Calculated properties

| Formula | Space group | Case | Theory | Remark | Result | experiment |
|---|---|---|---|---|---|---|
| SnSi₅C₆ | #156 | - | DFT-LDA | - | ΔE_f 0.00 eV/atom | - |
| NbW₃ | #10 | - | DFT (PBEsol) | - | average distance from the W site to its 8 nearest neighbors 2.752 Å | - |
| HfNbTiN₃ | #44 | - | SevenNet-0 (machine-learned potential) | without LO-TO splitting | highest Γ-point phonon frequency 478 1/cm | - |
| Ge₃Si | #160 | (112̄0) plane strained biaxially by -2.4% | DFT (PBEsol) | - | lowest q = 0 optical phonon frequency ν_opt (minus sign if imaginary) 56.02 1/cm | - |
| SnPbSSe | - | sheet, +0.75% biaxial strain in its plane | GLLB-SC | - | reciprocal of the direction-averaged inverse hole effective mass 0.225 m0 | - |
| SiGe | P3m1 | +1% biaxial strain in the (10-10) plane | PET-MAD-S 1.6 (machine-learned potential) | - | volume 21.8 Å³ per atom | - |
| CuAlC₂O₆ | #148 | - | DFT (r2SCAN) | - | ΔE_f -1.71 eV/atom | - |
| β-quartz GeO₂ | #180 | - | GLLB-SC | - | computed min. direct gap 6.105 eV | GeO2 (rutile, P42/mnm): band gap 4.68 eV (10 K, optical absorption) |